Computed values

FeCoPtNi (Pmmm), +0.5% biaxial strain in the (001) plane | PBEsol | magnetic moment per atom: 1.39 Bohr magnetons per atom; vs experimental value: unstrained FeCoPtNi (alloy, Fm-3m): saturation moment per atom 1.452 μB (50 K, isothermal magnetization)
CoAg5 (Cmmm) | HSE06 (remark: not the ground state) | magnetic moment per atom: 0.34 Bohr magnetons per atom
monoclinic Mn2GeI6 (C2/m) | optB88-vdW+U | magnetic moment per atom: 1.11 Bohr magnetons per atom
cubic MnF3 (manganic fluoride) (Pm-3m), spins alternating (110) planes | r2SCAN | magnetic moment per atom: 0.00 Bohr magnetons per atom